Y2O3 (P21/m) by PBE0@PBE => calculated band gap 5.29 eV; vs experimental value: Y2O3 (cubic, Ia-3): band gap = 5.6 eV
trigonal La1 S3 Y1 (P3m1), uniaxially strained by +1% along [11-20], zero transverse strain by GW (G0W0@PBE) => calculated band gap 3.10 eV; vs experimental value: unstrained La1 S3 Y1 (P21/m): band gap = 2.0 eV (at an unstated temperature)
tetragonal Ge1 O8 Si1 Zn4 (I-4), uniaxially strained by +1.5% along [001], zero transverse strain by HSE06@PBE => calculated band gap 4.19 eV
orthorhombic Cd1 F4 Mg1 (Cmmm) by PBE+D3 => calculated band gap 4.20 eV
trigonal Al1 Ga1 N2 (P3m1), +2% biaxial strain parallel to (11-20), zero out-of-plane strain by GW (G0W0@PBE) => calculated band gap 3.84 eV
alpha-cristobalite SiO2 (P43212) by PBEsol => calculated band gap 5.55 eV; vs experimental value: SiO2 (phase not stated): band gap = 9.2 eV
rhombohedral Co1 Ni1 O6 Ti2 (R3) by PBE => calculated band gap 0.45 eV
Ca2FeTaO6 (P4/mmm) by PBE => calculated band gap 0.00 eV
hexagonal B1 Ge1 In1 (P63/mmc) by r2SCAN+SOC => calculated band gap 0.00 eV
hexagonal B1 Ni6 Si2 (P-62m), -0.5% biaxial strain parallel to (0001) by PBE => calculated band gap 0.00 eV
triclinic Hf2 O8 Si1 Sn1 (P-1), +0.5% biaxial strain parallel to (010) by HSE06@PBE => calculated band gap 4.80 eV
Ba2RuSnO6 (P4/mmm), +2% uniaxial strain along [100], other dimensions held by revTPSS => calculated band gap 0.00 eV
orthorhombic Ca1 O6 Pb1 Ti2 (Pmm2), in the SrPbTi2O6 lattice by PBE0 => calculated band gap 4.74 eV
hexagonal C2 Cr4 Ga1 Si1 (P-6m2) by r2SCAN => calculated band gap 0.00 eV
rock-salt TlI, -0.5% biaxial strain parallel to (001) by LDA => calculated band gap 1.98 eV; vs experimental value: unstrained TlI (Cmcm): band gap = 2.8 eV
Cr1 Nb1 Se4, two-dimensional crystal by optB86b-vdW => calculated band gap 0.00 eV